Simulation summary

At the HSE06+D3(BJ) level, C16H15 in P-1, no. 2 (at 1 GPa) (remark: doubtful: the cell isn't fully relaxed) shows a theoretical minimum direct energy gap of 1.638 eV.

According to WC, CaZnPH in P63mc has a theoretical minimum direct energy gap of 1.981 eV.

According to PBEsol, WIr7 in Fm-3m has a density of electronic states g(E) within roughly 0.2 eV on either side of the Fermi level of 0.638 states/eV per atom.

At the HSE06+D3 level, C6H2Cl2O4 in P2_1/c, no. 14 (+2% biaxial strain in the (001) plane) shows a lattice constant a of 7.783 Å, a unit-cell edge length b of 5.554 Å, a lattice constant c of 10.41 Å, a D_calc of 1.921 g/cm³, a mean nearest-neighbor separation of 1.255 Å and a minimum first-shell coordination distance d_min of C of 1.225 Å. Experiment gives C6H2Cl2O4 (P21/c) a = 7.534 Å (single crystal, 100 K, single-crystal X-ray diffraction, on the paper's own axes).

At the vdW-DF3-opt2 level, Mo4HfSiN2 in P-6m2 shows a volume per atom of 13.6 Å³/atom.

At the HSE06+D3 level, C4H12Br4CuN2 in C2/c shows a theoretical band gap of 2.24 eV.

At the AM05 level, Sc5AgAu4 in P4/mmm, no. 123 (remark: doubtful: it includes the strain energy of another functional's geometry) shows an E_form of -0.72 eV atom⁻¹.

According to PBEsol, Zn2B2SiO7 in P-421m has an electron band mass of 0.41 m0.

At the vdW-DF-cx+U level, CaTiSeO6 in P-31m (remark: doubtful: it includes the strain energy of another functional's geometry) shows a relative energy E_rel (reference: P312 ordering) of 215.6 meV per atom.

At the rev-vdW-DF2 level, SnGeS3 in P-31m, no. 162 shows a density of electronic states g(E) within roughly 0.2 eV on either side of the Fermi level of 0.454 states/eV per atom.

According to rev-vdW-DF2, Mg2Cu3ZnO6 in Pm, no. 6 has a volume per atom of 10.0 Å³/atom.

According to MACE-MPA-0 (machine-learned potential), Sc5Ag4Cd in P4/mmm, no. 123 has a minimum optical phonon frequency ω_min at the Γ point (imaginary modes negative) of 48.80 cm⁻¹.

At the PET-OMAD-S (machine-learned potential) level, ScAgHfS4 in Imma, no. 74 (-1% uniaxial strain along [010]) shows a strain-induced change in total energy of 0.397 meV per atom and a σ (uniaxial, tension positive) of -0.601 GPa.

At the BEEF-vdW level, HfTiAu2Cu2In2 in I-4, no. 82 shows a volume per atom of 18.5 Å³/atom.

According to AM05, Pb2Zn2S3Te in Amm2 has a volume per atom of 27.3 Å³/atom.

According to r2SCAN, SnNb2O6 in C2/c, no. 15 (-3.6% uniaxial strain along [100], other dimensions held) has a hole conductivity effective mass (directional harmonic mean) of 0.803 m0, a strain-induced change in total energy of 11.67 meV per atom and a σ (uniaxial, tension positive) of -7.657 GPa.